Simulation summary

| Crystal | Symmetry | Method | Calculated band gap [eV] | observed |
|---|---|---|---|---|
| Ti$_{7}$Sn$_{8}$SbF$_{48}$ | #123 | DFT (r2SCAN) | 1.36 | - |
| osarsite (OsAsS) | P21/c | hybrid DFT (HSE06) | 1.91 | band gap = 1.3 eV (powder, 300 K, optical) |
| Y$_{2}$Ge$_{3}$S$_{3}$Br$_{3}$ | #162 | DFT (r2SCAN) | 0.45 | - |
| Cd$_{2}$SeS | #141 | DFT (r2SCAN) | 0.27 | - |
| chalcopyrite CuGaS$_{2}$ | - | hybrid DFT (HSE06) | 2.14 | band gap = 2.5 eV (chalcopyrite, 298 K, direct) |
| Bi4GeSe7 | P-3m1 | G0W0 with spin-orbit coupling | 0.40 | - |
| Zn$_{2}$Ge$_{5}$N$_{8}$ | #111 | hybrid DFT (HSE06) | 2.88 | - |
| anatase-type ZrO$_{2}$ | #141 | DFT (PBEsol) | 3.90 | ZrO2 (phase not stated): band gap = 5.8 eV (indirect) |
| Ta2O5 | C2/m | hybrid DFT (HSE06) | 3.88 | Ta2O5 (phase not stated): band gap = 4.0 eV (approximate) |
| LaMoS$_{3}$ (lanthanum molybdenum sulfide) | #148 | hybrid DFT (HSE06) | 1.97 | - |
| TiGe$_{7}$Si$_{8}$S$_{32}$ | #81 | an optimally tuned hybrid with spin-orbit coupling | 3.51 | - |
| Lu$_{15}$MgTi$_{7}$VO$_{40}$ | #1 | r²SCANh | 3.39 | - |